Q: What does GGA-PBE give for LiHF2 (space group I-42d)?
A: The E_form is -2.31 eV/atom.
In the lab, LiHF2 (R-3m) shows a formation enthalpy of -942.5 kJ/mol (298.15 K, National Bureau of Standards evaluation of thermochemical data).

Q: What does r2SCAN+rVV10 give for tetragonal CsPdF3 (space group I4/mcm)?
A: The E_form is -2.12 eV/atom.

Task: estimate the r²SCAN result for orthorhombic Mg2BN2Cl (space group Imm2).
Answer: magnetic moment 0.00 μ_B/atom

Task: estimate the r²SCAN result for orthorhombic CsUTaO6 (space group Imma).
Answer: mass density 6.83 g/cm3, decomposition energy (negative if stable) -10 meV per atom and cohesive energy per atom 6.55 eV/atom

Q: What does r²SCAN give for monoclinic NaZr2TiF11 (space group C2/m)?
A: The magnetic moment is 0.00 μ_B/atom.

Q: What does r²SCAN give for cubic LiTiO2 (space group Fd-3m)?
A: The mean atomic volume is 9.0 Å³ per atom.

Q: What does GGA-PBE give for monoclinic K2S3O10 (space group C2)?
A: The magnetic moment is 0.00 μ_B/atom.

Task: estimate the r²SCAN result for cubic V2TcSi (space group F-43m).
Answer: mass density 7.14 g/cm3, decomposition energy (negative if stable) 139 meV per atom, cohesive energy per atom 5.59 eV/atom and electronic density of states at the Fermi level N(E_F) 0.55 per eV per atom

Task: estimate the r2SCAN+rVV10 result for cubic lead polonide (space group Fm-3m).
Answer: mass density 9.54 g/cm3, decomposition energy (negative if stable) -143 meV per atom and cohesive energy per atom 3.11 eV/atom
Experiment gives it a density of 9.6 g/cm³ (halite).

Task: estimate the r2SCAN+D4 result for rhombohedral silver bismuth ditelluride (space group R-3m).
Answer: mass density 8.14 g/cm3 and decomposition energy (negative if stable) 15 meV per atom
Experimentally, AgBiTe2 (phase not stated) has a density of 8.14 g/cm³ (X-ray density).

Q: What does GW (G₀W₀@HSE06) give for Rb7Br9 (space group P2/m) (start: HSE06)?
A: The calculated band gap is 5.31 eV.

Q: What does r2SCAN+rVV10 give for monoclinic CuFeVO5 (space group C2/c)?
A: The magnetic moment is 0.00 μ_B/atom.